Calculated properties

According to DFT (PBEsol), TaC (tantalum monocarbide) (P3m1) (P = 8 GPa) has a calculated band gap of 0.00 eV.

At the DFT (PBEsol) level, GaAlO$_3$ (R$\bar{3}$) ((10$\bar{1}$0) plane strained biaxially by +1.2%) shows a calculated band gap of 3.36 eV. Experiment gives GaAlO3 (alloy, R-3c) a band gap of 6.45 eV (film, XPS energy-loss onset).

According to HSE06@PBE, SiO$_2$ (silicon dioxide) (P1) (ε$_{biax}$ = +1% in the (001) plane, all other strains zero) has a calculated band gap of 7.42 eV. In the lab, unstrained SiO2 (α-quartz, P3121) shows a band gap of 8.9 eV.

According to GW (G₀W₀@PBE), cinnabar (HgS) (P3221) (-0.75% biaxial strain in the (10-10) plane) has a calculated band gap of 1.92 eV. As measured, unstrained HgS (P3121) has a band gap of 2.1 eV (red form).

According to HSE06 hybrid DFT, GeSb$_2$S$_2$Te$_2$ (R3m) has a calculated band gap of 0.97 eV.

According to DFT (PBEsol), Sr2TiRuO6 (I4/m) (-1.6% biaxial strain in the (001) plane) has a calculated band gap of 0.00 eV.

At the HSE06 hybrid DFT level, sarcopside-type Ni$_3$P$_2$O$_8$ (P = 3 GPa) shows a calculated band gap of 4.95 eV. Measurements on Ni3P2O8 (P21/c) at ambient pressure find a band gap of 4.74 eV (powder, diffuse reflectance).

According to GW (G₀W₀@PBEsol), ScAlN$_2$ (P3m1) (-2.4% [11$\bar{2}$0] uniaxial strain) has a calculated band gap of 4.28 eV.

According to PBE0@PBE, InGaAl2O6 (R3) has a calculated band gap of 5.33 eV.

At the GW (G₀W₀@PBE) level, 2H-copper indium oxide (P6$_3$/mmc) (shear strain of +3.6% between the [11$\bar{2}$0] and [0001] directions) shows a calculated band gap of 1.29 eV.

According to HSE06 hybrid DFT, a sheet of CuTe2I has a calculated band gap of 1.82 eV.

According to DFT (PBEsol), cubic scandium mononitride (-1.6% [110] uniaxial strain) has a calculated band gap of 0.00 eV. In the lab, unstrained ScN (Fm-3m) shows a band gap of 0.9 eV.